Calculated properties

Task: estimate the revTPSS result for Hf3Si3N8 [Pm].
Answer: calculated direct band gap 2.257 eV

Task: estimate the GW (G0W0 from PBE) result for Al2TeSe [R3m].
Answer: calculated Eg 1.73 eV

Q: What does PBEsol give for ZrTiS4 [P2_1/m]?
A: The calculated Eg is 0.42 eV.

Task: estimate the GW (G0W0 from PBE) result for cubic LaAlO3 [Pm-3m].
Answer: calculated Eg 4.57 eV
Measurements on LaAlO3 (perovskite) find a band gap of 5.6 eV (d-state bandgap).

Q: What does HSE06@PBE give for a free-standing 2D crystal of GeTe (+3% biaxial strain in its plane)?
A: The EA is 3.31 eV.

Q: What does PBE+D3(BJ) give for Ti5AlI2 [I4/mmm] (-3% uniaxial strain along [001])?
A: The E_strain is 3.554 meV atom⁻¹ and the axial stress under uniaxial loading (tensile positive) is -1.637 GPa.

Q: What does PBEsol give for Cd3SeTe2 [P-6m2]?
A: The mean atomic volume is 25.8 Å3/atom.

Q: What does PBEsol give for MnCoNi6 [P4/mmm] (-1% uniaxial strain along [001])?
A: The unit-cell edge length a is 3.499 Å, the c is 6.933 Å, the ρ_calc is 9.118 g/cm3, the mean distance to the closest neighbouring atom is 2.445 Å, the min. Co–1NN distance is 2.435 Å and the longest Co bond length in the first coordination shell is 2.474 Å.

Task: estimate the r2SCAN result for Os [P6_3/mmc] (at 5 GPa).
Answer: density of states within about 0.2 eV of the Fermi energy 0.560 states/eV per atom, average Fermi velocity 8.332 10⁵ m/s and melting temperature Tm 3383 K
In experiments on Os (P63/mmc) at ambient pressure, the melting point is 3045 °C (approximate).

Task: estimate the PBE+D3(BJ) result for Ag2P [P6/mmm].
Answer: mean atomic volume 17.2 Å3/atom

Q: What does revPBE give for Fe2Pt3Ni3 [Cmmm] (+3% uniaxial strain along [010])?
A: The calculated Eg is 0.00 eV.

Task: estimate the PBEsol result for SnSi7 [Pm] (+1% biaxial strain in the (001) plane).
Answer: mean atomic volume 21.9 Å3/atom

Task: estimate the PBEsol result for rock-salt NbC [Fm-3m].
Answer: ρ_calc 7.909 g/cm3, mean distance to the closest neighbouring atom 2.225 Å, unit-cell edge length a 4.450 Å and average of the 6 shortest interatomic distances from the Nb site 2.225 Å
Experimentally, it has a density of 7.78 g/cm³ (theoretical density) and a = 4.466 Å (fcc).

Q: What does MACE-MPA-0+D3(BJ) (machine-learned potential) give for CdAl2SnO6 [P-3m1] (+1.5% biaxial strain in the (0001) plane)?
A: The mean atomic volume is 11.6 Å3/atom.

Q: What does PBE give for half-Heusler NdPdBi (remark: not the ground state)?
A: The ρ_calc is 9.361 g/cm3, the mean distance to the closest neighbouring atom is 2.981 Å, the unit-cell edge length a is 6.883 Å and the average of the 4 shortest interatomic distances from the Nd site is 2.981 Å.
In the lab, it shows a = 6.726 Å (300 K, powder X-ray diffraction).

Q: What does LDA give for Ni2Ge [P6_3/mmc] (at 10 GPa) (remark: doubtful: the average over energy may be far from the value at the Fermi level itself, and can even change the other way)?
A: The density of states within about 0.2 eV of the Fermi energy is 0.575 states/eV per atom.

Task: estimate the PBE result for InGaN2 [P3m1].
Answer: mean atomic volume 14.1 Å3/atom

Q: What does PBE give for MgIn3 [P4/mmm] (started as Cmmm) (remark: doubtful)?
A: The average Fermi velocity is 9.137 10⁵ m/s.

Q: What does r2SCAN give for a free-standing 2D crystal of PdTe2 (+1% biaxial strain in its plane)?
A: The mean distance to the closest neighbouring atom is 2.617 Å, the thickness between the outermost atoms is 1.637 Å, the min. Te–1NN distance is 2.617 Å and the longest Te bond length in the first coordination shell is 2.789 Å.

Q: What does SevenNet-l3i5 (machine-learned potential) give for Co2Ir2GeSi3 [Pm]?
A: The mean atomic volume is 13.3 Å3/atom.

Q: What does GFN1-xTB (tight binding) give for α-GaN (+2.4% biaxial strain in the (10-10) plane) (remark: without LO-TO splitting)?
A: The highest phonon wavenumber at q = 0 (without LO–TO splitting) is 431 cm⁻¹.
When unstrained GaN (P63mc) is measured, the highest zone-centre phonon is 692 cm⁻¹ (300 K, inelastic x-ray scattering).

Q: What does r2SCAN give for beta-NaS (+3% biaxial strain in the (0001) plane, other dimensions held)?
A: The electron band mass is 0.59 mₑ.

Q: What does PET-OMAD-S (machine-learned potential) give for GeSi5N8 [Pm] (+0.75% biaxial strain in the (001) plane)?
A: The mean atomic volume is 10.9 Å3/atom.

Task: estimate the PBE result for hexagonal MoP (-2.25% biaxial strain in the (0001) plane, other dimensions held) (remark: without LO-TO splitting).
Answer: highest phonon wavenumber at q = 0 (without LO–TO splitting) 429 cm⁻¹
In experiments on unstrained MoP (P-6m2), the highest zone-centre phonon is 409 cm⁻¹ (single crystal, Raman at room temperature).

Task: estimate the TPSS result for RbSb2 [C2/m] (remark: doubtful: it includes the strain energy of another functional's geometry).
Answer: formation enthalpy -0.32 eV per atom

Task: estimate the PBEsol result for Cd2CuGeO4 [Cm] (on the lattice of Mg2CuGeO4).
Answer: calculated Eg 0.00 eV

Q: What does r2SCAN give for Au3Cu5Sb8 [P-3m1] (remark: doubtful: it includes the strain energy of another functional's geometry)?
A: The formation enthalpy is 0.01 eV per atom.

Task: estimate the PBEsol0 result for wurtzite InN [P6_3mc].
Answer: calculated Eg 0.97 eV
Measurements on it find a band gap of 0.7 eV (wurtzite, 298 K, approximate).

Task: estimate the PET-MAD-S 1.6 (machine-learned potential) result for SiGe [R-3m] (-0.5% biaxial strain in the (0001) plane).
Answer: frequency of the lowest Γ-point optical mode (negative values denote imaginary frequencies) 81.17 cm⁻¹

Q: What does PBEsol give for Ru7Rh3 [P3m1] (+3% biaxial strain in the (10-10) plane, other dimensions held)?
A: The density of states within about 0.2 eV of the Fermi energy is 1.056 states/eV per atom, the E_strain is 53.15 meV atom⁻¹ and the mean in-plane stress (negative in compression) is 19.86 GPa.

Q: What does GW (G0W0 from PBE) give for Al2SeS [P-6m2] (+1.5% biaxial strain in the (0001) plane)?
A: The calculated direct band gap is 3.205 eV.

Task: estimate the PBEsol result for LuGaO3 [P6_3/mmc].
Answer: mean atomic volume 11.7 Å3/atom